First-principles data

Within PBEsol, Hf<sub>2</sub>SnPbO<sub>6</sub> [P4/mmm] (remark: doubtful) is found to have a m<sub>e</sub>* of 0.25 m₀. ordered PbS<sub>0.25</sub>Se<sub>0.25</sub>Te<sub>0.5</sub> [P2/m] was studied in PET-OMat-S (machine-learned potential), where its volume equals 32 Å3/atom. ordered Hg<sub>0.5</sub>Zn<sub>0.5</sub>Te [P3m1] (under uniaxial strain of +1% in the [0001] direction) was studied in SCAN (remark: doubtful: the gap is so narrow that the bands may be crossed or inverted), where its computed minimum direct energy gap equals 0.034 eV. SnPbSi2Ge4 [Fmm2] (-1.5% biaxial strain in the (001) plane) was studied in PET-MAD-S 1.6 (machine-learned potential), where its E(ε) − E(0) equals 3.580 meV atom⁻¹ and its mean in-plane stress σ<sub>∥</sub> (positive = tensile) equals -1.491 GPa. α-GaLiO<sub>2</sub> was studied in HSE06@PBE, where its computed band gap E<sub>g</sub> equals 5.4 eV. Measurements on GaLiO2 (Pna21) find a band gap of 5.2 eV. Within PBEsol, ordered HgSe<sub>0.5</sub>Te<sub>0.5</sub> [P3m1] (under uniaxial strain of +3% in the [11-20] direction) is found to have a volume of 32 Å3/atom. An isolated sheet of Sc<sub>2</sub>PCl<sub>2</sub>I (biaxial in-plane strain ε = +3%) was studied in HSEsol, where its conduction band minimum below the vacuum level equals 3.2 eV. W [Im-3m] was studied in PBE, where its volume equals 16 Å3/atom. When it is measured, the volume is 15.85 Å³/atom (diffraction). NaCl-type CsI ((001) biaxial strain, ε<sub>∥</sub> = +3%, ε<sub>⊥</sub> = 0) was studied in LAK, where its E(ε) − E(0) equals 9.201 meV atom⁻¹ and its mean in-plane stress σ<sub>∥</sub> (positive = tensile) equals 0.799 GPa. Within PBEsol, Au<sub>3</sub>PtCo<sub>2</sub>Fe<sub>2</sub> [P4mm] (remark: doubtful: it includes the strain energy of another functional's geometry) is found to have an E<sub>f</sub> of 0.1 eV atom⁻¹. ordered ScIn<sub>0.5</sub>Ga<sub>0.5</sub>O<sub>3</sub> [P1] (P1 site ordering, fraction of unlike pairs = 57%) was studied in SevenNet-0 (machine-learned potential), where its shear modulus (VRH average) equals 44.31 GPa, its VRH-averaged elastic modulus E equals 118.1 GPa, its highest zone-center phonon frequency of the computed cell equals 659.0 cm-1, its polycrystalline Poisson's ratio ν (Hill average) equals 0.333, its polycrystalline longitudinal elastic wave velocity v<sub>l</sub> equals 5.974 km s⁻¹ and its polycrystalline shear wave velocity equals 2.990 km s⁻¹. Within PBE, ordered Zr<sub>1.5</sub>Ti<sub>0.5</sub>NbN<sub>3</sub> [Pm] (under uniaxial strain of +2% in the [100] direction) is found to have a volume of 11 Å3/atom. CsTlIBr [P4/mmm] was studied in LDA, where its harmonic mean of the directional hole effective masses equals 0.418 m₀, its shear modulus (VRH average) equals 6.60 GPa and its VRH-averaged elastic modulus E equals 17.67 GPa. Al<sub>4</sub>In<sub>4</sub>ScY<sub>3</sub>N<sub>12</sub> [P3m1] was studied in PBEsol, where its length of lattice vector a equals 6.414 Å, its c lattice constant equals 7.741 Å, its density equals 6.304 g/cc and its average nearest-neighbour interatomic distance equals 2.202 Å. Within PBE+D4, La<sub>2</sub>SSe<sub>2</sub> [P-6m2] is found to have a harmonic mean of the directional hole effective masses of 0.365 m₀, a shear modulus (VRH average) of 9.92 GPa, a VRH-averaged elastic modulus E of 27.95 GPa, an elastic tensor component C<sub>11</sub> of 75.47 GPa and an elastic tensor component C<sub>12</sub> of 69.01 GPa. scheelite WSrO<sub>4</sub> [I4<sub>1</sub>/a] (-4.5% isotropic strain within the (001) plane) was studied in r2SCAN, where its computed band gap E<sub>g</sub> equals 5.0 eV. Within PBEsol, Ni<sub>5</sub>Pd<sub>4</sub>Fe<sub>2</sub>Mn [Pmm2] (-1% isotropic strain within the (001) plane) is found to have a longest Ni–X distance (X = first-shell neighbor) of 2.692 Å and a perpendicular strain ε<sub>⊥</sub> along the (001) normal of 1.167 %. CuAg [Pm-3m] was studied in optB88-vdW, where its elastic tensor component C<sub>44</sub> equals 68.34 GPa and its polycrystalline Poisson's ratio ν (Hill average) equals 0.401. NaH<sub>2</sub>OCl [Cmcm] (P = 3 GPa) was studied in PBEsol, where its longest O–X distance (X = first-shell neighbor) equals 0.995 Å and its relative volume variation equals -9.937 %. Ni<sub>3</sub>Pt [P2/m] was studied in LDA, where its net magnetic moment μ equals 0.5 μ_B/atom. In the lab, Ni0.75Pt0.25 (alloy) shows a saturation moment per atom of 0.44 μB. ZrTiO4 [Pmn21] (+1% biaxial strain in the (001) plane) was studied in PBEsol (remark: doubtful), where its harmonic mean of the directional hole effective masses equals 2.601 m₀. Within rev-vdW-DF2, ordered PbS<sub>0.5</sub>Se<sub>0.5</sub> [Amm2] is found to have an E<sub>f</sub> of -0.6 eV atom⁻¹. 4H-SnS2 [P63mc] was studied in r2SCAN+D3(BJ), where its length of lattice vector a equals 3.658 Å, its c lattice constant equals 11.90 Å, its density equals 4.403 g/cc and its average nearest-neighbour interatomic distance equals 2.569 Å. Experiment gives it a = 3.647, c = 11.811 Å (4-layer polytype). Experiment gives SnS2 (hexagonal, P-3m1) a density of 4.5 g/cm³. Ga<sub>5</sub>In<sub>2</sub>P<sub>2</sub>Sb<sub>5</sub> [Cm] was studied in PBE+D4, where its volume equals 28 Å3/atom. Within PBE, MoTe2 [Pa-3] is found to have an electronic density of states near the Fermi level (within about 0.4 eV) of 0.556 states/eV per atom, a near-E<sub>F</sub> spin polarization of -58.59 %, a shear modulus (VRH average) of 40.18 GPa, a VRH-averaged elastic modulus E of 103.7 GPa, an elastic tensor component C<sub>11</sub> of 156.7 GPa and an elastic tensor component C<sub>12</sub> of 45.01 GPa. Within PW91, rock-salt TiC [Fm-3m] is found to have an electronic density of states near the Fermi level (within about 0.2 eV) of 0.147 states/eV per atom. Within PBE, Ta4B3 [R3m] is found to have an E<sub>f</sub> of -0.5 eV atom⁻¹. Within PBE0@PBE, ordered MoS<sub>0.75</sub>Se<sub>1.25</sub> [P3m1] (+1.6% isotropic strain within the (0001) plane) is found to have a computed minimum direct energy gap of 2.186 eV. VAsO<sub>5</sub> [P-1] (+1% isotropic strain within the (001) plane) was studied in GLLB-SC (remark: doubtful), where its m<sub>e</sub>* equals 6.60 m₀. Within PBEsol, B4N3As [P3m1] is found to have an electronic density of states near the Fermi level (within about 0.2 eV) of 0.195 states/eV per atom. Within rev-vdW-DF2, ReWSe<sub>2</sub>Te<sub>2</sub> [P3m1] is found to have an electronic density of states near the Fermi level (within about 0.2 eV) of 0.609 states/eV per atom. Within MACE-MPA-0 (machine-learned potential), Co<sub>6</sub>NbHfTa<sub>2</sub>Ge<sub>2</sub> [P3m1] is found to have a bulk modulus B<sub>0</sub> of 199 GPa.